Simulation summary

LiZnP (F-43m) by DFT (LDA) => atomic volume 14.6 Å³/atom [experiment: volume 16.08 Å³/atom (diffraction)]
B27 FeB by PBE0 => bulk modulus B0 171 GPa [experiment: bulk modulus 248 GPa (powder, X-ray diffraction in a diamond anvil cell to 24 GPa)]
stibiocolumbite (NbSbO₄) by PBE0 => E_f -2.18 eV atom⁻¹
buetschliite (K₂Ca(CO₃)₂) by r²SCAN+D3 => polycrystalline shear modulus G 24.1 GPa, aggregate Young's modulus 63.2 GPa, Poisson's ratio of a randomly oriented polycrystal 0.314, single-crystal elastic constant C11 136 GPa, single-crystal elastic constant C12 44.4 GPa, single-crystal elastic constant C13 35.6 GPa
LiSrBO₃ (P2₁/c) by r²SCAN+rVV10 => length of lattice vector a 6.274 angstrom, b lattice parameter 6.782 angstrom, lattice parameter c 7.410 angstrom, unit cell parameter beta 120.45 ° [experiment: a = 6.476, b = 6.684 Å (diffraction, on the paper's own axes)]
half-Heusler TiCoSb (F-43m) by optB88-vdW => length of lattice vector a 5.887 angstrom [experiment: a = 5.883 Å (C1b half-Heusler, X-ray powder diffraction)]
rock-salt LaTe (Fm-3m) by BLYP => atomic volume 36.4 Å³/atom [experiment: volume 33.22 Å³/atom (diffraction)]
trirutile NiTa₂O₆ by B3LYP => length of lattice vector a 4.769 angstrom, lattice parameter c 9.176 angstrom [experiment: a = 4.722, c = 9.15 Å (diffraction)]
NbFeSb half-Heusler by vdW-DF-cx => single-crystal elastic constant C33 336 GPa, single-crystal elastic constant C44 69.1 GPa, single-crystal elastic constant C66 69.1 GPa
LiAlO2 (P41212) by BEEF-vdW => atomic volume 10.8 Å³/atom [experiment: volume 10.43 Å³/atom (345 K, diffraction)]
Pd (Fm-3m) by rVV10 => length of lattice vector a 3.981 angstrom [experiment: a = 3.89 Å (fcc)]
perovskite NdScO₃ by r²SCAN+D3 => static dielectric constant κ 23.1 [experiment: static permittivity 27 (polycrystal, 298 K)]
δ-AlO(OH) (Pmn2₁) by r²SCANh => atomic volume 7.0 Å³/atom [experiment: volume 7.05 Å³/atom (diffraction)]
Cu₃SbSe₃ (Pnma) by revPBE => E_f -0.10 eV atom⁻¹ [experiment: formation enthalpy -164 kJ/mol (298 K, EMF)]
Ni₂Si (Pnma) by PBE0 => polycrystalline shear modulus G 80.6 GPa, aggregate Young's modulus 214 GPa, Poisson's ratio of a randomly oriented polycrystal 0.328, single-crystal elastic constant C11 208 GPa, single-crystal elastic constant C12 180 GPa, single-crystal elastic constant C13 156 GPa [experiment: Young's modulus 160.88 GPa]
perovskite GdMnO₃ by DFT (PBEsol) => magnetic moment 0.60 μB per atom
α-GaN, geometry optimized with r2SCAN by G0W0@PBE => calculated Eg (direct) 3.27 eV [experiment: band gap 3.4 eV (hexagonal)]
calcite-type FeBO₃ (R-3c) by r²SCAN+D4 (remark: the highest polar mode's) => TO phonon frequency at Γ 1202 cm⁻¹
β-SiC by rev-vdW-DF2 => atomic volume 10.4 Å³/atom [experiment: volume 10.35 Å³/atom (diffraction)]
matlockite-type BaClF (P4/nmm) by HSE06+D3 => E_f -3.61 eV atom⁻¹
B2 CsI by BLYP => bulk modulus B0 8 GPa [experiment: bulk modulus 12.6 GPa (CsCl type, 286 K, adiabatic, from single-crystal constants, ultrasonic pulse)]
RbCuZrS₃ (Cmcm) by r²SCANh => calculated Eg 1.46 eV [experiment: band gap 1.44 eV (diffuse reflectance)]
half-Heusler HfCoSb (F-43m) by optB88-vdW => polycrystalline shear modulus G 80.3 GPa, aggregate Young's modulus 203 GPa, Poisson's ratio of a randomly oriented polycrystal 0.263, single-crystal elastic constant C11 272 GPa, single-crystal elastic constant C12 78.3 GPa, single-crystal elastic constant C13 78.3 GPa [experiment: Young's modulus 192 GPa (sound velocities)]
rutile TiO₂ (P4₂/mnm) by r²SCAN0 => polycrystalline shear modulus G 133 GPa, aggregate Young's modulus 341 GPa, Poisson's ratio of a randomly oriented polycrystal 0.280, single-crystal elastic constant C11 324 GPa, single-crystal elastic constant C12 216 GPa, single-crystal elastic constant C13 182 GPa [experiment: shear modulus 113.1 GPa (rutile), Young's modulus 284.2 GPa (rutile, polycrystal, 298 K), Poisson's ratio 0.29 (rutile), C11 269 GPa, C12 176 GPa (rutile, single crystal, 293 K), C13 150 GPa (rutile)]